Simulation summary

crystal & symmetry & case & method & remark & result & lab value \\
\hline
TiAu8 & I4/mmm & Cu_Au center (next to 11 Au and 1 Ti), on 1 of 24 sublattice sites & LDA & doubtful: it includes the strain energy of another functional's geometry & substitutional energy 0.1 eV & - \\
In2STe2(100) slab & Imm2 & 6.5 Å thick layer & GGA-PBEsol & - & ionization potential 5.5 eV & - \\
Al2SSe2 & Imm2 & - & DD-r²SCANH & - & calculated VBM–CBM gap 3.9 eV & - \\
TaNi2P2(11-20) slab & P-3m1 & 14.6 Å thick layer & optB86b-vdW & - & average DOS within approximately ±0.2 eV of the Fermi level 0.565 states/eV per atom & - \\
Ga6PAs5 & Pmm2 & Al substituting for Ga (site 3 of 4), 1 in 12 & GW (G₀W₀@HSE06) & - & calculated largest gap near E_F 2.003 eV; calculated energy of the lowest unoccupied state relative to the highest occupied state 2.003 eV & - \\
Mg4Rh5Zn(110) slab & P4/mmm & 8.7 Å thick layer & r²SCAN+SOC & doubtful: it includes the strain energy of another functional's geometry & surface energy σ 1.7 J m-2 & - \\
In3GaSe3S & - & two-dimensional structure & HISS & doubtful & electron affinity χ 4.0 eV & - \\
CaF2-type NiSi2 & - & Pb_Ni center, on 1 of 16 sublattice sites & r²SCAN+rVV10 & - & substitutional energy 6.8 eV & - \\
Ga5Al3As4Sb4 & Cm & Bi_Sb center (site 1 of 4), on 1 of 8 sublattice sites & GGA-PBEsol & - & calculated energy of the lowest unoccupied state relative to the highest occupied state 0.000 eV & - \\
SrSn4Se5 & C2/m & Sb_Se center (site 2 of 3), on 1 of 15 sublattice sites & r²SCAN & - & average distance from the dopant site to its 6 nearest neighbors 3.105 Å & - \\
Rb2VSe5(001) slab & C2 & 4.9 Å thick layer & GGA-PBEsol & not the ground state & maximum site-projected spin moment 0.972 Bohr magnetons & - \\
Al2O3(10-10) slab & P6_3/mmc & 10.5 Å thick layer & r²SCAN & - & ionization potential 6.3 eV & - \\
Mg2SiO4 & P-3m1 & Pt_Mg center (site 2 of 2), on 1 of 12 sublattice sites & r²SCAN & - & calculated largest gap near E_F 1.819 eV; calculated energy of the lowest unoccupied state relative to the highest occupied state 1.819 eV & undoped Mg2SiO4 (forsterite, Pnma): band gap 8.7 eV (300 K, normal-incidence specular reflectance) \\
YMnFeGe2(100) slab & I-4m2 & 7.8 Å thick layer & HSE & - & net magnetization 1.3 μ_B/atom & - \\
BaTiPN & P4/nmm & - & HSE & - & calculated VBM–CBM gap 0.0 eV & - \\
SrIn5 & F-43m & neutral Sr_In center (6-fold site), calculated in a cell of 24 atoms & r²SCAN & - & average DOS within approximately ±0.4 eV of the Fermi level 0.464 states/eV per atom & - \\
PtPdCu6 & P4/mmm & Mn_Pd center, on 1 of 4 sublattice sites & r²SCAN+rVV10 & doubtful: it includes the strain energy of another functional's geometry & substitutional energy 0.2 eV & - \\
PtPd2Te3Se3 & P3m1 & - & r²SCAN & - & E_f -0.4 eV atom⁻¹ & - \\
Ta2WVS8 & P3m1 & Sb_S center (site 6 of 8), on 1 of 24 sublattice sites & PBEsol+DMFT & - & maximum long-time d-shell magnetic moment in the paramagnetic phase 0.572 Bohr magnetons; highest instantaneous on-site magnetic moment of the d electrons 1.837 Bohr magnetons & - \\
MnCu2Ga3 & P4/mmm & - & GGA-PBEsol & - & calculated VBM–CBM gap 0.0 eV & - \\
ZnGa2SnN4 & Pmm2 & - & GGA-PBEsol & - & calculated VBM–CBM gap 0.0 eV & - \\
Ta2SnO6 & C2/m & - & r²SCAN & - & atomic volume 15 Å^3/atom & Ta2SnO6 (Cc): volume 12.85 Å³/atom (diffraction) \\
K3NbSeTe3 & R3m & neutral V_K center, calculated in a cell of 32 atoms & HSE & - & calculated largest gap near E_F 1.700 eV; calculated energy of the lowest unoccupied state relative to the highest occupied state 0.000 eV & - \\
LaO2 & Immm & Ba substituting for La, 1 in 10 & PBEsol+D3 & doubtful: the moment doesn't fit the electron count, so bands are partly filled on this k-mesh & net μ_spin per cell 0.551 Bohr magnetons; maximum site-projected spin moment 0.047 Bohr magnetons & - \\